Simulation summary

## Ba6PtAg (Amm2)
DFT-HSE06 results
volume per atom: 49 Å3/atom

## tetragonal silicon disulfide
PET-MAD-S 1.6 (machine-learned potential) results
volume per atom: 22 Å3/atom
expt.: volume = 21.34 Å³/atom (diffraction)

## tetragonal MgGeBi2 (I-42d)
SG4 results
volume per atom: 34 Å3/atom

## GeFBr (C2/m)
r²SCAN+rVV10 results
volume per atom: 24 Å3/atom

## rhombohedral hafnium titanium sulfide HfTi2S6 (R-3)
rVV10 results
volume per atom: 21 Å3/atom

## rhombohedral Al4BNSb4 (R3m)
DFT (LDA) results
volume per atom: 22 Å3/atom

## rhombohedral intermetallic SrAg2Ga (R-3m)
DFT-r2SCAN results
volume per atom: 24 Å3/atom

## LiNbO3-type zinc metastannate (R3c), ε_[0001] = +2.25%, uniaxial
SevenNet-l3i5 (machine-learned potential) results
volume per atom: 12 Å3/atom

## orthorhombic NiAgC4N4 (Cmcm)
BEEF-vdW results
remark: doubtful: it relaxed to a cell whose proportions differ from the given one's by over 8%
volume per atom: 19 Å3/atom

## InGa2AsSb2 (P3m1), -4.5% biaxial strain in the (10-10) plane
DFT-r2SCAN results
volume per atom: 27 Å3/atom

## cubic barium strontium gold antimonide BaSrAuSb (F-43m)
DFT (LDA) results
volume per atom: 30 Å3/atom

## VPt (Pm-3m)
DFT-PBEsol results
volume per atom: 15 Å3/atom
expt.: VPt (P4/mmm): volume = 14.08 Å³/atom (diffraction)

## tetragonal barium ruthenium tin oxide Ba2RuSnO6 (P4/mmm)
MACE-MPA-0 (machine-learned potential) results
volume per atom: 14 Å3/atom

## tetragonal ordered Zr2Sn0.75Ge0.25 (I4mm)
DFT-HSE06 results
volume per atom: 22 Å3/atom

## rhombohedral Rb5CuSbAs (R3m)
DFT-PBEsol results
volume per atom: 36 Å3/atom

## monoclinic MgHgTeSe (Cm)
DFT-HSE06 results
volume per atom: 31 Å3/atom

## Li5VO5 (C2/m)
DFT-PBEsol results
volume per atom: 9 Å3/atom

## Ta2WRu (Fm-3m)
DFT-r2SCAN results
volume per atom: 16 Å3/atom

## orthorhombic STe2 (Fmmm)
rVV10 results
volume per atom: 31 Å3/atom

## rhombohedral intermetallic TaAl4 (R-3m)
optB88-vdW results
volume per atom: 17 Å3/atom

## rhombohedral cesium lanthanum oxide CsLaO2 (R-3m)
PET-MAD-S 1.6 (machine-learned potential) results
volume per atom: 21 Å3/atom

## orthorhombic intermetallic TaVMo2 (Cmmm)
r²SCAN+D3(BJ)-ATM results
volume per atom: 15 Å3/atom

## tetragonal intermetallic WNi3Mg2 (P4/mmm)
r²SCAN+rVV10 results
volume per atom: 13 Å3/atom

## orthorhombic AlB3As2P2 (Fmm2)
HISS results
volume per atom: 14 Å3/atom